RuRhPtAl3 in Amm2, -1.5% biaxial strain in the (001) plane by DFT (PBEsol) -> volume per atom 13.2 Å3/atom
Ba2BrClMgS2 in I4mm by hybrid DFT (HSE06) -> volume per atom 28.6 Å3/atom
Ag2Ba2S2Se in C2/m, (001) in-plane biaxial strain of +3% by DFT (LDA) -> volume per atom 27.7 Å3/atom
Ag2Au2CsP2Rb in C2 by r²SCAN+D3(BJ)-ATM -> volume per atom 31.5 Å3/atom
Ag2Al3LiTe6 in P31m by DFT (PBEsol) -> volume per atom 26.2 Å3/atom
CaSn2 in P-3m1 by DFT (PBEsol) -> volume per atom 29.4 Å3/atom
ZnCd3Sb8 in P1 by PET-OMat-S (machine-learned potential) -> volume per atom 36.2 Å3/atom
Ga2LaLuZr in I-4m2, 8 GPa by AM05 -> volume per atom 21.9 Å3/atom
Pb6STe5 in C2/m by MACE-MPA-0 (machine-learned potential) -> volume per atom 34.0 Å3/atom
Mg2N2Sr in P-3m1 by AM05 -> volume per atom 14.3 Å3/atom
AlC2Mo2Ti in P63/mmc by optPBE-vdW -> volume per atom 12.3 Å3/atom
Nb3Ru2Ta3 in I4mm by r²SCAN+SOC -> volume per atom 16.8 Å3/atom
AsBa2Ga2PRh4 in Amm2 by HISS+SOC -> volume per atom 20.7 Å3/atom
CMoNNb in R3m, 2.5 GPa by DFT (LDA) -> volume per atom 10.4 Å3/atom
Au3Ca2Pt in R-3m by DFT (PBEsol) -> volume per atom 19.9 Å3/atom
PtRh2Ru in I-4m2 by DFT (r2SCAN) -> volume per atom 14.0 Å3/atom
CuInTi in P63/mmc by hybrid DFT (HSE06) -> volume per atom 16.7 Å3/atom
CrB-type SiY by DFT (LDA) -> volume per atom 20.6 Å3/atom
Al2BaO9Sr2Zr in P-3m1 by HSE12+SOC -> volume per atom 12.2 Å3/atom
hawleyite (CdS), uniaxial strain ∥ [111]: -0.75% by PET-OMAD-S (machine-learned potential) -> volume per atom 24.7 Å3/atom [experimental value: unstrained CdS (F-43m): volume 24.81 Å³/atom (diffraction)]
BIn2P3 in I-4m2, uniaxial strain ∥ [001]: -3% by SOGGA -> volume per atom 19.7 Å3/atom
AlInGa2As3Sb in Amm2, +1.5% biaxial strain in the (001) plane by DFT (PBEsol) -> volume per atom 25.9 Å3/atom
BaF6NbTa in P312 by DFT (LDA) -> volume per atom 14.1 Å3/atom
B2Fe in P63/mmc by r²SCAN+SOC -> volume per atom 7.5 Å3/atom [experimental value: B2Fe (P6/mmm): volume 8.12 Å³/atom (diffraction)]